First-principles data

crystal  space group  system  method  remark  result  experiment
Zn3Al2Ge3N8  Cmm2  +0.75% biaxial strain in the (001) plane  DFT-LDA  -  D(E) averaged from about 0.4 eV below to about 0.4 eV above E$_F$ 0.024 states/eV per atom  -
Ba$_3$CdV$_2$O$_9$  P$\bar{3}$m1, trigonal  -  SevenNet-0 (machine-learned potential)  without LO-TO splitting  maximum zone-center phonon frequency (no LO-TO splitting) 761 cm^-1  -
Ta$_3$VO$_{10}$  Pm, monoclinic  -  PET-MAD-S 1.6 (machine-learned potential)  -  lowest q = 0 optical phonon frequency ν$_{opt}$ (minus sign if imaginary) -158.1 cm^-1  -
SnO2  P63/mmc  -  DFT (PBEsol)  -  m$_e$* 0.25 m_e  SnO2 (P42/mnm): electron mass 0.3 m_e (density-of-states)
InGa5Al2Te8  P3m1  -  PBE0@PBE  -  calculated minimum direct band gap 1.792 eV  -
WMoS$_2$Se$_2$  P3m1, trigonal  -2.4% biaxial strain in the (0001) plane  rev-vdW-DF2  -  strain energy E$_s$ 18.06 meV atom⁻¹; mean in-plane normal stress in the tension-positive convention -6.468 GPa  -
Zr$_6$NiTe$_2$  P$\bar{6}$2m, hexagonal  +2.4% biaxial strain in the (0001) plane  RPBE  -  calculated band gap 0.00 eV  -
hcp iridium  -  -  DFT (PBE)  -  average volume per atom 14.6 Å³ per atom  Ir (Fm-3m): volume 14.15 Å³/atom (diffraction)
Ca$_2$FeO$_3$Cl  -  two-dimensional crystal, -2% biaxial strain in its plane  DFT (PBE)  -  mean nearest-neighbour (NN) spacing 2.178 Å; vertical distance between the top and bottom atoms 12.12 Å; minimum first-shell coordination distance d$_{min}$ of Fe 1.895 Å; longest center-to-vertex distance in the Fe coordination polyhedron 1.953 Å  -
Sn$_3$SiC$_4$  P$\bar{4}$3m, cubic  P-43m order  hybrid DFT (HSE06)  -  calculated band gap 2.46 eV  -
WMoO4  P-6m2  -3% biaxial strain in the (0001) plane  optB88-vdW  -  average volume per atom 10.9 Å³ per atom  -
HgZn4Se4Te  Imm2  +2.4% biaxial strain in the (001) plane  PBEsol+D3  -  orientationally averaged effective hole mass (harmonic average) 0.173 m_e; strain energy E$_s$ 4.712 meV atom⁻¹; mean in-plane normal stress in the tension-positive convention 1.241 GPa  -
CaHgF3  R3c  -  DFT (r2SCAN)  -  D(E) averaged from about 0.2 eV below to about 0.2 eV above E$_F$ 0.453 states/eV per atom  -
Nb$_3$V$_3$Fe$_2$  R3m, rhombohedral  -  PET-OMat-S (machine-learned potential)  -  C$_{44}$ 78.49 GPa; Poisson's ratio (Voigt–Reuss–Hill average) 0.352; speed of sound (longitudinal, polycrystalline) 5.829 km/s; isotropic aggregate V$_S$ 2.783 km/s; Debye temperature derived from elastic moduli 383.4 K  -
ZrGe$_2$N$_4$  R3m, rhombohedral  -1.5% uniaxial strain along [0001]  hybrid DFT (HSE06)  -  calculated minimum direct band gap 2.243 eV  -
Ga$_2$PSb  P$\bar{4}$m2, tetragonal  -  PET-OMAD-S (machine-learned potential)  without LO-TO splitting  maximum zone-center phonon frequency (no LO-TO splitting) 320 cm^-1  -
Ag$_2$NiSn  Pmm2, orthorhombic  -  RPBE  -  E$_{form}$ 0.11 eV/atom  -
Rb$_2$PbSeSO$_6$  R$\bar{3}$m, rhombohedral  -  SevenNet-0 (machine-learned potential)  -  lowest q = 0 optical phonon frequency ν$_{opt}$ (minus sign if imaginary) 25.81 cm^-1  -
Gd2O3  P-4m2  -  DFT (PBE)  -  largest local spin magnetic moment μ$_{spin}$ 6.991 Bohr magnetons  -
low quartz (silica)  -  -3% biaxial strain in the (0001) plane  DFT (PBEsol)  -  average volume per atom 12.2 Å³ per atom  unstrained SiO2 (P3121): volume 12.56 Å³/atom (diffraction)
MnCo  P4/mmm  -3% biaxial strain in the (110) plane  LDA (VWN)  -  net magnetization 0.28 μ_B/atom  -
lacunar spinel Mo$_4$AlS$_8$  F$\bar{4}$3m, cubic  +1.5% biaxial strain in the (001) plane  DFT (PBEsol)  -  net magnetization 0.04 μ_B/atom  -
lithium metal  Fm$\bar{3}$m, cubic  -  DFT (PBEsol)  -  D(E) averaged from about 0.2 eV below to about 0.2 eV above E$_F$ 0.497 states/eV per atom; average electron speed at the Fermi level 7.961 10⁵ m/s  -
CdHgZnS$_3$  P3m1, trigonal  -  SevenNet-0 (machine-learned potential)  without LO-TO splitting  maximum zone-center phonon frequency (no LO-TO splitting) 298 cm^-1  -